DFT results

Task: estimate the r2SCAN+U result for Ni2Fe5OsO12 in R32, No. 155.
Answer: cell volume per atom 10 Å³/atom

Task: estimate the r2SCAN result for NbWC in R3m, No. 160.
Answer: cell volume per atom 13 Å³/atom

Q: What does r2SCAN give for Ca4PbO5 in R-3m?
A: The cell volume per atom is 15 Å³/atom.

Q: What does r2SCAN give for Na3Gd2Ir2O8 in P2?
A: The cell volume per atom is 13 Å³/atom.

Q: What does r2SCAN+rVV10 give for TlC3F in R-3m?
A: The cell volume per atom is 16 Å³/atom.

Q: What does r2SCAN+U give for Fe2O(PO4) in I41md, No. 109?
A: The cell volume per atom is 11 Å³/atom.
As measured, Fe2O(PO4) (I41/amd) has a volume of 11.08 Å³/atom (293 K, diffraction).

Q: What does r2SCAN+U give for NiFe2OF6 in Cc, No. 9?
A: The cell volume per atom is 11 Å³/atom.

Q: What does r2SCAN+U give for Zn4FeGaO7 in P3m1?
A: The cell volume per atom is 11 Å³/atom.

Q: What does PBE give for TlTaCl6 in F-43m, No. 216?
A: The cell volume per atom is 34 Å³/atom.

Q: What does r2SCAN+U give for NaFeO3 in Fddd, No. 70?
A: The cell volume per atom is 11 Å³/atom.

Q: What does r2SCAN give for A-type praseodymium sesquioxide in P-3m1, No. 164?
A: The cell volume per atom is 16 Å³/atom.
Experiment gives Pr2O3 (P321) a volume of 15.40 Å³/atom (diffraction).

Task: estimate the r2SCAN result for W2NiB2 in P4/mbm.
Answer: cell volume per atom 10 Å³/atom